Compound; Symmetry; Case; measured; Method; Remark; Result
Al12CuIr3; Pmm2; -; -; r²SCAN; -; longest distance from Cu to its first shell of neighbours 2.872 Å
InTe; P6_3/mmc; (0001)-plane biaxial strain: -3.6%, cell clamped out of plane; -; PBE+D3(BJ); -; lowest optical phonon at the zone centre (negative if imaginary) 21.12 cm⁻¹
tetragonal InLiO2; -; under biaxial strain of -3% in the (001) plane; -; PBEsol; -; volume 10.9 Å³/atom
SnSiGe2O8; P2/m; -; -; LDA; -; mean electron effective mass 0.28 m_e
Zn2CuNi; Pmmm; under biaxial strain of +2.4% in the (010) plane; -; PBE; -; "longest distance from Cu to its first shell of neighbours 2.782 Å; strain normal to the (010) plane -4.111 %"
V2Hf2CN3; C2/m; under biaxial strain of +1% in the (100) plane; -; r²SCAN; -; calculated band gap 0.00 eV
TaMo; Cmmm; -; -; LDA; -; "density of states within about 0.2 eV of the Fermi level 0.631 states/eV per atom; mean Fermi velocity 7.334 10⁵ m/s"
ScHf3; P63/mmc; -; -; PBE; -; calculated band gap 0.00 eV
ordered GdSe0.5S0.5; R-3m; -; -; r²SCAN; doubtful; density of states within about 0.2 eV of the Fermi level 0.451 states/eV per atom
Hg4SSeTe2; P-42m; -; -; r²SCAN; -; volume 31.6 Å³/atom
Al10Ni3Rh2; P4/mmm; under biaxial strain of +3% in the (001) plane; -; PBE; -; calculated band gap 0.00 eV
CoFe4; R-3m; under biaxial strain of -3.6% in the (0001) plane; -; EAM (force field); -; volume 11.0 Å³/atom
rock salt VC; Fm-3m; under biaxial strain of +1% in the (001) plane; unstrained VC (Fm-3m): volume 9.14 Å³/atom (diffraction); r²SCAN; -; volume 9.1 Å³/atom
ScGe2SbTe5; P3m1; under biaxial strain of -1.5% in the (0001) plane; -; LDA; -; mean electron effective mass 0.60 m_e
LuYO3; R3c; -; -; PBEsol; -; formation energy -3.59 eV/atom
PbAl2BaO6; R32; -; -; SevenNet-l3i5+D3(BJ) (machine-learned potential); -; formation energy -2.29 eV/atom
GaMnPt2; Fm-3m; at the lattice parameters of Ni2MnGa; -; r²SCAN; -; calculated band gap 0.00 eV
ordered In0.2Ga0.8Sb; Cm; -; -; SCAN; doubtful: it includes the strain energy of another functional's geometry; formation energy -0.15 eV/atom
NbZrHf4N6; P3m1; under biaxial strain of -1.5% in the (0001) plane; -; PET-OMat-S (machine-learned potential); -; volume 11.5 Å³/atom
PbNi4CaSi2; P-6m2; -; -; SevenNet-0 (machine-learned potential); -; "shear modulus (Hill average) 28.39 GPa; Young's modulus (Hill average) 75.90 GPa; elastic constant C11 159.7 GPa; elastic constant C12 90.12 GPa; elastic constant C13 46.10 GPa; elastic constant C33 80.70 GPa"
beta-GaSe; -; -; smallest direct gap 1.97 eV (powder, diffuse reflectance); r2SCAN+D3(BJ); -; calculated smallest direct gap 1.488 eV
PbZnSe2; R-3m; -; -; LDA; -; volume 22.2 Å³/atom
AuHgSn8; C222; +1.6% uniaxial strain along [100]; -; PET-MAD-S 1.6 (machine-learned potential); -; volume 26.5 Å³/atom
Cs3LuBr6; Fm-3m; at 1 GPa; -; PBEsol; -; mean electron effective mass 0.36 m_e